{"compound": "CoAgCu₂", "space_group": "P6̄m2, No. 187", "method": "DFT-PBEsol", "remark": "without LO-TO splitting", "highest phonon wavenumber at q = 0 (without LO–TO splitting) [cm^-1]": 266}
{"compound": "CdHgTe2", "space_group": "P-4m2", "method": "DFT (r2SCAN)", "alloy formation enthalpy from the F4̄3m parent compounds HgTe and CdTe [meV/atom]": 3.935}
{"compound": "rhombohedral GeTe", "system": "neutral germanium vacancy (V(Ge)), in the tellurium-rich limit, using a cell of 32 atoms", "method": "DFT-PBEsol", "formation energy [eV]": 0.49}
{"compound": "PtGe2", "space_group": "Pnnm", "system": "(001) surface, 5.8 Å film", "method": "DFT-PBE", "WF [eV]": 4.60}
{"compound": "NaCl-type InAs", "system": "(0 0 1) face, t_film = 14.1 Å", "lab value": "InAs (F-43m): surface energy = 0.43 J/m² (single crystal, (110) face, indentation)", "method": "rSCAN", "remark": "doubtful: it includes the strain energy of another functional's geometry", "surface energy per unit area [J m-2]": 0.39}
{"compound": "MnZnCl₄", "system": "ultrathin sheet", "method": "hybrid DFT (HSE06)", "calculated band gap Eg [eV]": 4.58}
{"compound": "FeNi₃B₂", "space_group": "Fmm2, No. 42", "method": "PET-OMat-S (machine-learned potential)", "remark": "not the ground state", "G_VRH [GPa]": 97.40, "modulus of elasticity (Hill average) [GPa]": 258.1, "Poisson's ratio (Hill)": 0.325, "polycrystalline longitudinal sound velocity [km s⁻¹]": 6.864, "transverse acoustic velocity vT in polycrystalline form [km s⁻¹]": 3.497, "θD^el [K]": 564.9}
{"compound": "AlB₂N₃", "space_group": "I4̄m2, No. 119", "system": "(1 0 0) face, t_film = 5.4 Å", "method": "WC", "calculated band gap Eg [eV]": 1.94}
{"compound": "fcc Ir", "space_group": "Fm3̄m, No. 225", "lab value": "volume = 14.15 Å³/atom (diffraction)", "method": "DFT (LDA)", "cell volume per atom [Å³ per atom]": 13.9}
{"compound": "In₂Cu", "space_group": "Fm3̄m, No. 225", "system": "neutral antisite copper on the indium sublattice (Cu(In)), 24-atom simulation cell", "method": "PBEsol+D3(BJ)", "DOS within ~0.4 eV of EF [states/eV per atom]": 0.348}
{"compound": "Y₃InP₄", "space_group": "Pm3̄m, No. 221", "system": "neutral antisite yttrium on the indium sublattice (Y(In)), 32-atom simulation cell", "method": "DFT (r2SCAN)", "DOS within ~0.4 eV of EF [states/eV per atom]": 0.101}
{"compound": "InGaNAs", "space_group": "R3m, No. 160", "system": "(112̄0) face, t_film = 5.6 Å", "method": "DFT-PBE", "valence band maximum below the vacuum level [eV]": 4.70}
{"compound": "CuGaI₄", "space_group": "I4̄, No. 82", "system": "neutral gallium vacancy (V(Ga)), relative to the pure elements, supercell of 30 atoms", "method": "PET-OMat-S+D3(BJ) (machine-learned potential)", "formation energy [eV]": 3.21}
{"compound": "TiZr₂S₆", "system": "ultrathin sheet", "method": "DFT-PBEsol", "valence band maximum below the vacuum level [eV]": 6.14}
{"compound": "Y3AlN4", "space_group": "R-3m", "system": "(11-20) surface, 8.3 Å film", "method": "DFT-PBEsol", "valence band maximum below the vacuum level [eV]": 2.98}
{"compound": "Li3Al2GaO6", "space_group": "C2/m", "system": "(010) surface, 12.8 Å film", "method": "DFT (r2SCAN)", "valence band maximum below the vacuum level [eV]": 6.24}